DFT results

Task: estimate the DFT-PBE result for a neutral germanium vacancy defect (VGe) in Sn₃Ge (P-4m2) (under -1.6% of biaxial strain in the (001) plane, 32-atom cell).
Answer: mean outward shift of the defect site's first shell of neighbours -0.508 Å and largest shift of a host atom 0.528 Å

Q: What does DFT (r2SCAN) give for Fe₂Te₃Se (Pm)?
A: The formation energy is -0.1 eV/atom.

Q: What does DFT-PBE give for ScGa3Al2N6 (P3m1)?
A: The calculated widest gap near the Fermi level is 2.457 eV and the calculated gap between filled and empty levels is 2.457 eV.

Q: What does DFT-PBE give for the (11-20) surface of MoN (P63/mmc) (7.1 Å film)?
A: The work function is 4.2 eV.
When MoN (phase not stated) is measured, the work function is 5.33 eV (capacitor top electrode material).

Q: What does CHGNet 0.3.0 (machine-learned potential) give for glaserite-type K₃ScV₂O₈?
A: The volume is 16 Å³/atom.
Measurements on it find a volume of 15.36 Å³/atom (293 K, diffraction).

Task: estimate the DFT-PBEsol result for rock-salt lithium hydride.
Answer: shear modulus (Hill average) 44.41 GPa, Young's modulus (Hill average) 96.06 GPa, elastic constant C11 92.67 GPa, elastic constant C12 11.06 GPa and elastic constant C44 46.99 GPa
In the lab, it shows a shear modulus of 36 GPa (isotropic average of measured elastic constants), a Young's modulus of 79.3 GPa (polycrystal, 298 K, 7Li isotope, Voigt average of single-crystal constants, ultrasound), a C11 of 67.2 GPa (single crystal, 298 K, 7Li isotope, adiabatic), a C12 of 14.93 GPa (B1, single crystal, 298 K) and a C44 of 45.01 GPa (single crystal, 298 K, natural Li isotopes, adiabatic).

Q: What does DFT (r2SCAN) give for Sb substituting for Ge (site 1 of 5) in Ge5Si3C2 (Cm) (10% Sb)?
A: The density of states within about 0.4 eV of the Fermi level is 0.099 states/eV per atom.

Q: What does DFT-PBE give for GeSi₄C (Cm)?
A: The lattice constant a is 12.12 Å, the lattice constant b is 3.597 Å, the lattice constant c is 5.174 Å, the density is 3.199 g/cm³, the mean distance to the nearest neighbour is 2.097 Å and the β of the conventional cell is 115.0 °.

Task: estimate the DFT-PBE result for Mg₂HfZrO₆ (R3).
Answer: volume 12 Å³/atom

Task: estimate the PET-OMat-S (machine-learned potential) result for Y3C2Br (P-3m1).
Answer: shear modulus (Hill average) 47.98 GPa, Young's modulus (Hill average) 118.9 GPa, elastic constant C11 168.1 GPa, elastic constant C12 44.81 GPa, elastic constant C13 34.16 GPa and elastic constant C33 128.5 GPa

Q: What does DFT-PBEsol give for a neutral carbon vacancy defect (VC) (next to 3 Si and 1 Ti) in TiSiC₂ (P3m1) (36-atom cell)?
A: The mean outward shift of the defect site's first shell of neighbours is -0.055 Å and the largest shift of a host atom is 0.390 Å.

Task: estimate the DFT-PBE result for InTiF₄ (P-43m).
Answer: largest spin moment on one atom 0.660 μB

Task: estimate the DFT-PBEsol result for a neutral rubidium vacancy defect (VRb) in B1 rubidium hydride (32-atom cell).
Answer: mean outward shift of the defect site's first shell of neighbours 0.206 Å and largest shift of a host atom 0.206 Å

Q: What does PBE0@PBE give for an ultrathin sheet of Bi₂Te₂S?
A: The calculated band gap is 2.0 eV.

Q: What does DFT-PBEsol give for a neutral tellurium vacancy defect (VTe) (site 4 of 6) in Be₂ZnCd₃Te₆ (P1) (36-atom cell)?
A: The mean outward shift of the defect site's first shell of neighbours is -0.018 Å and the largest shift of a host atom is 1.339 Å.

Task: estimate the DFT (LDA) result for rock-salt titanium(III) nitride (Fm-3m) (remark: doubtful: the k-mesh, or the interpolation on it, may be too coarse).
Answer: density of states within about 0.4 eV of the Fermi level 0.391 states/eV per atom

Q: What does PET-OMat-S (machine-learned potential) give for a neutral nitrogen vacancy defect (VN) in cubic zirconium(III) nitride (54-atom cell, N-rich)?
A: The formation energy is 3.3 eV.

Q: What does PET-OMAD-S (machine-learned potential) give for Mg₂AsI (R3m)?
A: The bulk modulus is 24 GPa.

Q: What does DFT (r2SCAN) give for Bi₄I₃Br (Cm)?
A: The calculated band gap is 0.9 eV.

Q: What does DFT (LDA) give for CaFe₂PAs (100) (I4mm) (3.9 Å film) (remark: doubtful: the gap is so narrow that the bands may be crossed or inverted)?
A: The calculated smallest direct gap is 0.080 eV.

Task: estimate the hybrid DFT (HSE06) result for In substituting for Sn in ZrSnSe4 (P-3m1) (1 in 4) (remark: doubtful: the step to a band edge, which was taken from another method's bands, may not hold here).
Answer: calculated gap between filled and empty levels 0.000 eV

Q: What does DFT (r2SCAN) give for a neutral Te-on-Au antisite in Cd2SbAuTe5 (P3m1) (36-atom cell)?
A: The density of states within about 0.4 eV of the Fermi level is 0.395 states/eV per atom.

Task: estimate the DFT-PBEsol result for an ultrathin sheet of Si₆As₅P (remark: doubtful: the k-mesh, or the interpolation on it, may be too coarse).
Answer: lattice constant a 3.672 Å and lattice constant b 20.83 Å

Task: estimate the SevenNet-0 (machine-learned potential) result for LuInGaAlO₆ (Cm).
Answer: bulk modulus 108 GPa